{"formula": "SrMgZnGa2", "sg": "I-4m2", "case": "at 4 gigapascals", "xc": "PBEsol", "remark": "without LO-TO splitting", "highest phonon wavenumber at q = 0 (without LO–TO splitting) [cm⁻¹]": 274}
{"formula": "D019 Fe3Ga", "sg": "P63/mmc", "case": "-0.8% biaxial strain in the (10-10) plane", "xc": "HSE06", "remark": "doubtful", "E_strain [meV/atom]": 1.209, "mean in-plane stress (negative in compression) [GPa]": -2.002}
{"formula": "LiAgAl2Te4", "sg": "I-4", "xc": "PBEsol", "bulk modulus K [GPa]": 38}
{"formula": "Mg2SiO4", "sg": "Fd-3m", "case": "+1% biaxial strain in the (110) plane", "xc": "rigid-ion Morse (force field)", "mean atomic volume [A^3/atom]": 9.8, "lab value": "unstrained Mg2SiO4 (Fd-3m): volume = 9.36 Å³/atom (diffraction)"}
{"formula": "HfZr3N", "sg": "Pm-3m", "xc": "LDA", "mean density of states in a window of roughly ±0.2 eV centred on E_F [states/eV per atom]": 0.791, "G_H [GPa]": 83.90, "isotropic Young's modulus in the Voigt–Reuss–Hill (VRH) scheme [GPa]": 213.4, "single-crystal elastic constant C11 [GPa]": 251.1, "single-crystal elastic constant C12 [GPa]": 108.0, "single-crystal elastic constant C44 [GPa]": 93.33}
{"formula": "SrZn2P2", "sg": "I4/mmm", "xc": "PBEsol", "bulk modulus K [GPa]": 64}
{"formula": "BaNi3", "sg": "R-3m", "xc": "LDA", "mean density of states in a window of roughly ±0.2 eV centred on E_F [states/eV per atom]": 0.918, "average electron speed at the Fermi level [10⁵ m/s]": 2.763}
{"formula": "LiLuC2O6", "sg": "R-3", "xc": "r²SCAN+D4", "mean atomic volume [A^3/atom]": 10.3}
{"formula": "Mg3Zn2O5", "sg": "C2/m", "case": "(010)-plane biaxial strain: +0.75%", "xc": "MACE-MPA-0 (machine-learned potential)", "remark": "without LO-TO splitting", "highest phonon wavenumber at q = 0 (without LO–TO splitting) [cm⁻¹]": 517}
{"formula": "NaLa2C3O9F", "sg": "P-6m2", "xc": "HSE06", "computed band gap [eV]": 6.01}
{"formula": "Sr3Mg3N2Sb2", "sg": "Fmmm", "xc": "PBEsol", "mean atomic volume [A^3/atom]": 21.8}
{"formula": "Sc2AsSe", "sg": "R-3m", "case": "on the lattice of Sc2AsS", "xc": "r2SCAN", "mean density of states in a window of roughly ±0.2 eV centred on E_F [states/eV per atom]": 0.376, "average electron speed at the Fermi level [10⁵ m/s]": 6.239, "free-carrier plasma energy averaged over all directions [eV]": 5.010, "ab-plane unscreened plasma frequency [eV]": 5.149, "ħω_p,c [eV]": 4.720, "directionally averaged resistivity–mean free path product [10⁻¹⁶ Ω m²]": 13.84}
{"formula": "CdGe2O5", "sg": "C2/c", "xc": "LDA", "remark": "doubtful: it includes the strain energy of another functional's geometry", "ΔH_f [eV per atom]": -1.81}
{"formula": "TiTaAu", "sg": "P4/nmm", "xc": "PBEsol", "bulk modulus K [GPa]": 175}
{"formula": "ScIr2RhB2", "sg": "Cmmm", "xc": "r2SCAN", "ΔH_f [eV per atom]": -0.70}
{"formula": "Sc3In3GaN7", "sg": "R3m", "xc": "r²SCAN0", "computed band gap [eV]": 3.17}